Simulation summary

When a sheet of RhO2 (-1% biaxial strain in its plane) is calculated with PBE, the vacuum work function is 6.95 eV.
When ZrTa [Cmmm] is calculated with r2SCAN, the polycrystalline shear wave velocity is 1.702 km s⁻¹ and the ΘD (elastic) is 210.7 K.
We ran PBEsol on CsCuH2O2 [C2, No. 5] and found that its atomic volume is 17.8 Å^3/atom.
When the lithium niobium bromide LiNbBr3 [P63/mmc, No. 194] is calculated with revPBE, the atomic volume is 34.5 Å^3/atom.
When Ti2CSi [Pmm2, No. 25] is calculated with MACE-MPA-0 (machine-learned potential), the shear modulus (VRH average) is 19.65 GPa, the VRH Young's modulus is 55.99 GPa, the polycrystalline Poisson's ratio ν (Hill average) is 0.425, the polycrystalline longitudinal sound velocity is 5.979 km s⁻¹, the polycrystalline shear wave velocity is 2.159 km s⁻¹ and the ΘD (elastic) is 307.6 K.
When SnSi5C6 [P3m1] is calculated with PET-MAD-S 1.6 (machine-learned potential), the lowest zone-centre optic mode frequency (negative when imaginary) is 92.61 cm^-1.
We ran PBEsol on L11 PtPd (under an applied pressure of 3 GPa) and found that its atomic volume is 14.6 Å^3/atom.
We ran rigid-ion Morse (force field) on magnesium metasilicate (MgSiO3) [C2/m, No. 12] (-1.5% biaxial strain parallel to (100)) and found that its E_strained − E_unstrained is 4.414 meV atom⁻¹ and its average in-plane normal stress (+ tensile, − compressive) is -4.658 GPa.
When ScBN2 [Cm, No. 8] (-1% biaxial strain parallel to (001)) is calculated with CHGNet 0.3.0 (machine-learned potential), the atomic volume is 9.6 Å^3/atom.
We ran LDA on AuInSn [Cm] and found that its density of states within about 0.2 eV of the Fermi energy is 0.332 states/eV per atom.
We ran PET-MAD-S 1.6 (machine-learned potential) on aluminium nitride (AlN) [F-43m, No. 216] and found that its Vickers hardness (empirical model) is 19.97 GPa, its polycrystalline longitudinal sound velocity is 10.62 km s⁻¹, its polycrystalline shear wave velocity is 6.369 km s⁻¹ and its ΘD (elastic) is 960.0 K. Measurements on AlN (P63mc) find a longitudinal speed of sound of 11350 m/s. Measurements on AlN (wurtzite, P63mc) find a Vickers hardness of 1230 kgf/mm², or 12.06 GPa, a transverse speed of sound of 6.333 km/s and a Debye temperature of 962 K (for T < 300 K).
We ran PBE+D3(BJ) on GaB5N3P3 [Amm2, No. 38] (under an applied pressure of 1.5 GPa) and found that its lattice parameter a is 6.418 Å, its lattice parameter b is 8.956 Å, its c lattice constant is 5.180 Å, its ρ is 2.886 g cm⁻³, its avg. NN distance rNN is 1.614 Å and its shortest center-to-vertex distance in the P coordination polyhedron is 1.753 Å.
We ran PBE on CdZnSeTe [I-4m2] and found that its formation energy from the elements is -0.53 eV atom⁻¹.
When AlB2N3 [P3m1] is calculated with MS2 (remark: doubtful: the cell's symmetry or starting geometry may have kept it from a lower structure), the density of states within about 0.4 eV of the Fermi energy is 0.180 states/eV per atom.
When Mg2CaHgO4 [R3m] is calculated with PBE, the calculated minimum direct band gap is 1.365 eV.
We ran PBE on the lithium magnesium antimonide Li2MgSb [P4/mmm, No. 123] (fixed Li2MgBi cell) and found that its avg. NN distance rNN is 3.108 Å and its ⟨dNN⟩ (Sb site, 12-fold coordination) is 3.108 Å.
When the gold bismuth gallium oxide Au2BiGaO4 [P-3m1, No. 164] is calculated with vdW-DF-cx (remark: doubtful: the gap is so narrow that the bands may be inverted), the directionally averaged hole effective mass (harmonic mean) is 0.516 m_e.
When MoGa4 [Immm] (at 4 GPa) is calculated with AM05 (remark: doubtful), the density of states within about 0.2 eV of the Fermi energy is 0.220 states/eV per atom.
We ran PBE on the hafnium zirconium niobium nitride HfZr2Nb2N5 [I4mm, No. 107] and found that its density of states within about 0.2 eV of the Fermi energy is 0.342 states/eV per atom.
We ran PET-OMat-S (machine-learned potential) on PdCuNiSn [Pmm2] and found that its shear modulus (VRH average) is 36.21 GPa, its VRH Young's modulus is 100.0 GPa, its polycrystalline Poisson's ratio ν (Hill average) is 0.381, its polycrystalline longitudinal sound velocity is 4.379 km s⁻¹, its polycrystalline shear wave velocity is 1.919 km s⁻¹ and its ΘD (elastic) is 263.5 K.
We ran PBEsol on the zirconium titanium silicide ZrTiSi4 [F222, No. 22] ((010)-plane biaxial strain: +1.6%, cell clamped out of plane) and found that its calculated VBM–CBM gap is 0.00 eV.
When rutile nickelous fluoride [P42/mnm, No. 136] is calculated with PBEsol+U, the calculated VBM–CBM gap is 4.49 eV. When it is measured, the band gap is 9.0 eV.
We ran revPBE on fcc metallic silver and found that its C44 is 37.23 GPa. Experimentally, it has a C44 of 45.4 GPa (cubic, 298 K).
When the manganese titanium phosphide MnTiP2 [P-3m1, No. 164] is calculated with PET-OMat-S (machine-learned potential) (remark: without LO-TO splitting), the highest optical phonon frequency at Γ is 361 cm^-1.
We ran GLLB-SC on Na2SiO3 [Cmc21] (+2.4% biaxial strain in the (010) plane, other dimensions held) and found that its electron effective mass m* is 0.55 m_e.
We ran PBE on the titanium tin nitride Ti5SnN6 [C2/m, No. 12] and found that its density of states within about 0.4 eV of the Fermi energy is 0.446 states/eV per atom.
When the rubidium silver oxide RbAg3O2 [P-3m1, No. 164] is calculated with r2SCAN+D3(BJ), the directionally averaged hole effective mass (harmonic mean) is 0.789 m_e.
We ran PBEsol on an atomically thin sheet of Sn3Se4S2 (uniaxially strained in-plane by +2%, normal to a shortest lattice vector) and found that its electron effective mass m* is 0.33 m_e.
We ran optB88-vdW on the lanthanum ruthenium aluminum oxide La2RuAlO6 [C2/m, No. 12] and found that its density of states within about 0.2 eV of the Fermi energy is 0.473 states/eV per atom, its DOS spin polarization near EF is -91.01 % and its maximum local spin moment is 0.734 μ_B.
When the hafnium titanium silicide HfTi3Si4 [Pm, No. 6] is calculated with r2SCAN, the density of states within about 0.2 eV of the Fermi energy is 0.255 states/eV per atom.
When the strontium palladium mercury oxide Sr2PdHgO4 [P4/mmm, No. 123] is calculated with LDA (remark: doubtful), the density of states within about 0.2 eV of the Fermi energy is 0.224 states/eV per atom.
We ran B3LYP on YN [P63/mmc] (started as NiAs type) and found that its calculated minimum direct band gap is 1.761 eV. Experimentally, YN (Fm-3m) has a smallest direct gap of 1.45 eV (powder, optical absorption edge).